Calculated properties

- NaCl-type LiH: r²SCAN+D4 V/N 7.9 Å³/atom; vs expt.: volume 8.16 Å³/atom (diffraction)
- orthorhombic NbCuK$_{2}$S$_{4}$ in No. 70: HSEsol computed lowest direct bandgap 3.21 eV
- C15 V$_{2}$Hf: AM05 unit cell dimension a 7.218 Å; vs expt.: a = 7.387 Å (diffraction)
- cubic ZnS: optB88-vdW shear modulus of a randomly oriented polycrystal 32.5 GPa, Young's modulus (isotropic average) 84.7 GPa, ν$_{iso}$ 0.303, C11 97.9 GPa, C12 58.5 GPa, C13 58.5 GPa; vs expt.: shear modulus 32.3 GPa (sphalerite, isotropic polycrystal average), Young's modulus 75 GPa (zincblende), Poisson's ratio 0.32 (β), C11 106.7 GPa (zincblende), C12 65.3 GPa (zincblende, 300 K)
- rocksalt SnTe: BEEF-vdW bulk modulus K 37 GPa; vs expt.: bulk modulus 37.8 GPa (isotropic average of measured elastic constants)
- LiNO3 in R-3c, rhombohedral: r²SCAN+D4 V/N 9.3 Å³/atom
- colquiriite-type AlSrLiF$_{6}$: RPBE computed band gap E$_{g}$ 7.35 eV; vs expt.: optical gap 10.4 eV (optical absorption edge)
- α-MoSi2 in I4/mmm: BEEF-vdW formation enthalpy -0.47 eV/atom; vs expt.: formation enthalpy -132 kJ/mol (298 K, Knudsen effusion)
- cubic USi$_{3}$ in No. 221: rev-vdW-DF2 unit cell dimension a 4.024 Å; vs expt.: a = 4.03 Å (cubic, X-ray diffraction)
- skutterudite CoAs$_{3}$: r²SCAN+rVV10 C33 278 GPa, C44 90.3 GPa, C66 90.3 GPa
- marcasite-type FeSe$_{2}$ in No. 58: vdW-DF-cx bulk modulus K 133 GPa; vs expt.: bulk modulus 121.6 GPa (marcasite-type orthorhombic, single crystal, 300 K, single-crystal X-ray microdiffraction in diamond anvil cell)
- zincblende GaSb: r²SCANh formation enthalpy -0.27 eV/atom; vs expt.: formation enthalpy -41.84 kJ/mol (298 K)
- orthorhombic InYBa$_{2}$Te$_{5}$ in No. 36: rev-vdW-DF2 formation enthalpy -1.34 eV/atom
- luberoite (Pt$_{5}$Se$_{4}$): PBE unit cell dimension a 6.669 Å, length of lattice vector b 4.691 Å, unit cell dimension c 11.274 Å, β 101.50 °; vs expt.: a = 6.584, b = 4.602, c = 11.1 Å (single crystal, X-ray diffraction, on the paper's own axes)
- double perovskite NbGdBa$_{2}$O$_{6}$ in No. 87: BLYP V/N 16.1 Å³/atom; vs expt.: volume 15.33 Å³/atom (diffraction)
- MgIn2S4 in Imma: BEEF-vdW shear modulus of a randomly oriented polycrystal 25.7 GPa, Young's modulus (isotropic average) 67.8 GPa, ν$_{iso}$ 0.320
- cubic Bi$_{12}$GeO$_{20}$ in No. 197: HSE06+D3 computed band gap E$_{g}$ 3.60 eV; vs expt.: band gap 3.25 eV (photoconductivity)
- antifluorite Rb$_{2}$S: MACE-MPA-0 (a learned potential that was trained on PBE), at its own relaxed structure and not DFT's formation enthalpy -1.01 eV/atom; vs expt.: formation enthalpy -361 kJ/mol (298 K)
- tetragonal La$_{5}$Si$_{3}$ in No. 140: optB86b-vdW V/N 27.2 Å³/atom; vs expt.: volume 28.05 Å³/atom (diffraction)
- monoclinic Na$_{6}$Si$_{3}$OS$_{8}$ in No. 14: r2SCAN unit cell dimension a 6.782 Å, length of lattice vector b 14.299 Å, unit cell dimension c 17.461 Å
- Mg10Si3O14(OH)4 in Pnn2: HSE06 computed lowest direct bandgap 7.11 eV
- rhombohedral ReCl$_{3}$ in No. 166, geometry: r2SCAN-rVV10: RPA cohesive energy 3.57 eV/atom; vs expt.: cohesive energy 3.65 eV per atom (heats of formation)
- Ca5(BO3)3F in Cm: RPBE V/N 13.5 Å³/atom; vs expt.: volume 12.59 Å³/atom (diffraction)
- chalcopyrite InCuTe$_{2}$: r²SCAN+D3 C33 69.2 GPa, C44 30.3 GPa, C66 30.7 GPa
- alunite (KAl$_{3}$S$_{2}$O$_{14}$H$_{6}$): PBE v$_{L}$ 6.31 km s⁻¹, S-wave velocity V$_{S}$ 3.97 km s⁻¹, Debye temperature θ$_{D}$ 589 K
- cubic BaB$_{6}$ in No. 221: LAK V/N 11.3 Å³/atom; vs expt.: volume 11.11 Å³/atom (diffraction)
- AlTa$_{2}$C MAX phase: LAK formation enthalpy -0.56 eV/atom
- rhombohedral Be$_{2}$SiO$_{4}$ in No. 148: r²SCAN+D4 C33 409 GPa, C44 92.2 GPa, C66 97.1 GPa; vs expt.: C33 391 GPa (phenacite, single crystal, 298 K), C44 91.4 GPa (phenacite, single crystal, 298 K)
- olivine-type Mg$_{2}$GeSe$_{4}$: HSE06 V/N 24.0 Å³/atom
- wurtzite AlN: vdW-DF2 (remark: without LO-TO splitting) highest-frequency Γ mode without LO–TO splitting 707 cm⁻¹; vs expt.: AlN (F-43m): highest zone-centre phonon 646 cm⁻¹ (film, infrared spectroscopic ellipsometry)
- chalcostibite CuSbS$_{2}$ in No. 62: PBE V/N 21.3 Å³/atom; vs expt.: volume 20.69 Å³/atom (diffraction)
- cubanite (Fe$_{2}$CuS$_{3}$): PBE0 computed band gap E$_{g}$ 2.61 eV